Calculated properties

rSCAN gives NiAgIn in P3m1 (+2% uniaxial strain along [1-100], other dimensions held) a density of states N(E) averaged over approximately E_F ± 0.2 eV of 0.471 states/eV per atom.

r2SCAN gives LaCuSTe in P21/c (biaxially strained by -0.75% in the (010) plane) a mean atomic volume of 23.5 Å^3/atom. As measured, unstrained LaCuSTe (P21/c) has a volume of 23.46 Å³/atom (153 K, diffraction).

PET-OMat-S (machine-learned potential) predicts that In6AsSb5 in P3m1 (biaxially strained by +1% in the (0001) plane) has a mean atomic volume of 35.9 Å^3/atom.

PBEsol gives BaSr2Zr3O9 in P-3m1 a conduction-band effective mass of 0.48 m₀.

PBEsol gives CuAu-ordered AlGaN2 in P-4m2 (-2% biaxial strain in the (001) plane) an E_strained − E_unstrained of 7.620 meV atom⁻¹ and a half-trace of the in-plane stress tensor (compression negative) of -5.732 GPa.

PBEsol predicts that ordered In0.5Ga0.5P0.5As0.5 in Pm (biaxially strained by +1.5% in the (100) plane) has a longest In–X distance (X = first-shell neighbor) of 2.634 Å and an out-of-plane strain ε_⊥ for the (100) orientation of -0.817 %.

PBE predicts that ordered LiTa0.5Nb0.5O3 in R-3 (under uniaxial strain of -3% in the [11-20] direction) has an E_strained − E_unstrained of 7.087 meV atom⁻¹ and an axial stress under uniaxial loading (tensile positive) of -6.609 GPa.

MACE-MPA-0 (machine-learned potential) predicts that AsMn2SbO6 in R3m has a mean atomic volume of 13.5 Å^3/atom.